First-principles data

Ti₅Te [C2/m, #12]; r²SCAN (remark: without LO-TO splitting); highest zone-center phonon frequency 274 cm-1
Ti₂ZrS₅Se [P3m1, #156]; r2SCAN+rVV10 (remark: without LO-TO splitting); highest zone-center phonon frequency 376 cm-1
Sn₂TiTe₆ [P3̄m1, #164]; BEEF-vdW (remark: without LO-TO splitting); highest zone-center phonon frequency 211 cm-1
Hg₃Zn₂Se₅ [Imm2, #44]; r²SCAN (remark: without LO-TO splitting); highest zone-center phonon frequency 211 cm-1
CdSe [Fm-3m], at 1 GPa; r²SCAN (remark: without LO-TO splitting); highest zone-center phonon frequency 98 cm-1; vs experiment: CdSe (wurtzite, P63mc) at ambient pressure: zone-centre TO phonon 169.1 cm⁻¹ (A1, Raman)
LaYGaAl [F4̄3m, #216]; HSE12 (remark: without LO-TO splitting); highest zone-center phonon frequency 241 cm-1
Rb₄AuBr₂Cl [P2/m, #10]; PET-OMAD-S (machine-learned potential) (remark: without LO-TO splitting); highest zone-center phonon frequency 106 cm-1
WSTe [F4̄3m, #216]; PBEsol (remark: without LO-TO splitting); highest zone-center phonon frequency 419 cm-1
CsKScInCl₆ [R3, #146]; PBEsol (remark: without LO-TO splitting); highest zone-center phonon frequency 273 cm-1
Hg2SeTe [P3m1], on the lattice of Cd2SeTe; PET-MAD-S 1.6 (machine-learned potential) (remark: without LO-TO splitting); highest zone-center phonon frequency 177 cm-1
KAsF₆ [R3̄, #148], uniaxially strained by -1.5% along [0001]; r²SCAN (remark: without LO-TO splitting); highest zone-center phonon frequency 679 cm-1; vs experiment: unstrained KAsF6 (R-3): highest zone-centre phonon 703 cm⁻¹ (powder, infrared absorption)
BeZnTe2 [R3m], +1.5% biaxial strain in the (0001) plane; PBEsol (remark: without LO-TO splitting); highest zone-center phonon frequency 464 cm-1